DFT results

crystal	space group	case	lab value	method	remark	work function [eV]
Ru2Pt	#71	(001) facet, t_film = 12.2 Å	-	DFT (PBEsol)	-	4.40
Mg3Sn	-	(0001) surface slab, ~13 Å thick, outermost Mg replaced by In	-	DFT (PBEsol)	-	4.02
PtSeTe	P3m1	(11-20) surface, 3.9 Å film	-	DFT (PBEsol)	-	4.37
IrTe2	C2/m	(010) surface, 4.0 Å film	IrTe2 (P-3m1): work function 5.3 eV (single crystal, (001) face, 298 K, photoemission secondary-electron edge)	DFT (PBE)	-	4.38
delafossite CuInO2	#166	(10-10) facet, t_film = 3.8 Å	-	DFT (PBEsol)	-	5.06
Pt2Si3	#194	(0001) facet, t_film = 12.1 Å	-	rev-vdW-DF2	-	4.51
In	Im-3m	(001) surface, 7.4 Å film	In (I4/mmm): work function 4.09 eV (polycrystal, photoelectric effect)	LDA+SOC	-	4.37
4H-Ge	#194	(0001) facet, film thickness: 19.7 Å, termination: H	-	DFT-LDA	-	4.34
TiNbRu2	#123	(110) facet, t_film = 4.4 Å	-	DFT (r2SCAN)	-	4.33
1T-CrTe2	#164	isolated sheet, 3-layer-thick film	-	rev-vdW-DF2	-	5.28
B2 NiAl	Pm-3m	(110) surface, 6.1 Å film	work function 4.81 eV (CsCl structure (B2), (110) face, photoemission low-energy cutoff)	DFT (PBEsol)	-	4.79
HfZrTiN3	#44	(010) facet, t_film = 6.7 Å	-	DFT (PBEsol)	-	2.46
CoAgCu3	#44	(010) facet, t_film = 5.4 Å	-	DFT (PBEsol)	-	4.62
TiSi	#65	(010) facet, t_film = 4.1 Å	-	DFT (PBEsol)	-	3.74
alpha2-Ti3Al	-	(0001) facet, t_film = 11.5 Å	-	DFT (r2SCAN)	-	4.25
AgBiAsCl	#160	isolated sheet, 4-layer-thick film	-	DFT-LDA	doubtful	4.08